CoBi (P63/mmc) | LAK | D(E) averaged from about 0.2 eV below to about 0.2 eV above E_F 0.789 states/eV per atom | mean Fermi speed 4.505 10⁵ m/s
LiH (Fm-3m), -2% biaxial strain in the (111) plane | GGA-PBEsol | strain energy E_s 2.759 meV/atom | average in-plane stress (σ_xx + σ_yy)/2 (tensile > 0) -2.327 GPa
Sr2HfFeO6 (Fm-3m), +0.8% biaxial strain in the (001) plane | GGA-PBEsol (remark: doubtful) | strain energy E_s 1.768 meV/atom | average in-plane stress (σ_xx + σ_yy)/2 (tensile > 0) 3.147 GPa
SnGeCO (P3m1) | r²SCAN (remark: doubtful) | D(E) averaged from about 0.2 eV below to about 0.2 eV above E_F 0.055 states/eV per atom
SnSi5 (I-4m2), on the lattice of GeSi5 | GFN1-xTB (tight binding) | incompressibility 104 GPa
zeta-Fe2N-type tungsten hemicarbide | LDA (VWN) (remark: doubtful: it includes the strain energy of another functional's geometry) | ΔE relative to P-31m -16.88 meV/atom
low cristobalite (silicon(IV) oxide), +2.4% biaxial strain in the (001) plane, other dimensions held | GGA-PBE | calculated energy band gap 5.4 eV; vs experiment: unstrained SiO2 (phase not stated): band gap 9.0 eV (300 K)
Fe7Ni (C2/m), -1% biaxial strain in the (001) plane | GGA-PBE | magnetic moment per atom 2.0 μB per atom
PbSnSeTe (P4/mmm), +3% biaxial strain in the (001) plane, other dimensions held | SCAN | strain energy E_s 20.00 meV/atom | average in-plane stress (σ_xx + σ_yy)/2 (tensile > 0) 3.217 GPa
SnGe3Si8 (P3m1) | GFN1-xTB (tight binding) | arithmetic mean of the Voigt and Reuss shear moduli 34.51 GPa | E_VRH 90.14 GPa | C11 128.9 GPa | C12 55.86 GPa | C13 44.14 GPa | C33 150.5 GPa
indium sulphide (In2S3) (R-3m) | HSE06@PBE | calculated lowest direct band-gap energy E_dir 1.699 eV; vs experiment: In2S3 (β, I41/amd): smallest direct gap 2.03 eV (300 K, optical)
Zn3Bi2S2Cl8 (C2/m) | PBE+D3 (remark: doubtful: it includes the strain energy of another functional's geometry) | E_f -1.0 eV per atom
WMoS4, two-dimensional structure | r²SCAN (remark: without LO-TO splitting) | highest phonon wavenumber at q = 0 (without LO–TO splitting) 456 cm⁻¹
Ti6BSi2 (P-62m), +1% biaxial strain in the (0001) plane | GGA-PBEsol | D(E) averaged from about 0.2 eV below to about 0.2 eV above E_F 0.648 states/eV per atom
Ge2InSbTe5 (P3m1), +1.5% uniaxial strain along [1-100] | rVV10 | strain energy E_s 0.832 meV/atom | σ_uniaxial (tensile > 0) 0.611 GPa
tribarium tungstate (Ba3WO6) (R-3) | GGA-PBEsol | volume per atom 18 Å3/atom
bismuth triselenide (Bi2Se3) (C2/c) | GFN1-xTB (tight binding) | volume per atom 24 Å3/atom; vs experiment: Bi2Se3 (R-3m): volume 28.38 Å³/atom (diffraction)
AgSbTi2O6 (R3), -0.75% biaxial strain in the (0001) plane | LDA+U (remark: doubtful: it relaxed to a cell whose proportions differ from the given one's by over 8%) | hole effective mass m_h* harmonically averaged over directions 1.971 m₀ | strain energy E_s 0.881 meV/atom | average in-plane stress (σ_xx + σ_yy)/2 (tensile > 0) -1.548 GPa
GeHf2O6 (C222), +2% biaxial strain in the (100) plane | GGA-PBE | effective mass of electrons 0.67 m₀
RhCo3 (Pm-3m) | GGA-PBE | cell length a 3.623 Å | crystal density 9.768 g/cm3 | mean nearest-neighbour distance 2.562 Å
MnS (Cmc21), +1% uniaxial strain along [001], other dimensions held | GGA-PBEsol | largest single-site spin moment (m_max) 3.897 μB | strain energy E_s 0.507 meV/atom | σ_uniaxial (tensile > 0) 1.012 GPa; vs experiment: unstrained MnS (α, Fm-3m): ordered moment 5 μB (for Mn, 4.2 K)
CdTeMoO6, two-dimensional structure, +3% uniaxial strain in its plane, at right angles to a shortest lattice vector, other dimensions held | DFT-LDA | valence band maximum below the vacuum level 8.2 eV
TiNiAl2 (I4/mmm), +3% uniaxial strain along [001] | GGA-PBEsol | D(E) averaged from about 0.2 eV below to about 0.2 eV above E_F 1.058 states/eV per atom | mean Fermi speed 2.048 10⁵ m/s | largest single-site spin moment (m_max) 0.006 μB
Mg3V2As3 (R32) | GGA-PBEsol | E_f -0.1 eV per atom
Sb2GaP3 (Imm2), on the lattice of In2GaP3 | GGA-PBE | D(E) averaged from about 0.2 eV below to about 0.2 eV above E_F 0.500 states/eV per atom
YScTa2O8 (P2) | GGA-PBE (remark: doubtful: it includes the strain energy of another functional's geometry) | E_f -3.2 eV per atom
antiperovskite La3InC | AM05 | volume per atom 28 Å3/atom
YInAlAs3 (I4mm) | GGA-PBE | DOS at E_F 0.452 states/eV per atom
Ba2ZrTiO6 (P4/mmm) | DFT-LDA | volume per atom 13 Å3/atom
InScO3 (P63/mmc), +0.75% biaxial strain in the (0001) plane | rev-vdW-DF2 (remark: doubtful) | hole effective mass m_h* harmonically averaged over directions 0.676 m₀
WMo3Se8 (P-6m2) | rev-vdW-DF2 | effective mass of electrons 0.56 m₀
VReSe2S2, sheet, -0.5% uniaxial strain in its plane, at right angles to a shortest lattice vector | PW91 (remark: doubtful) | CBM depth below vacuum 4.2 eV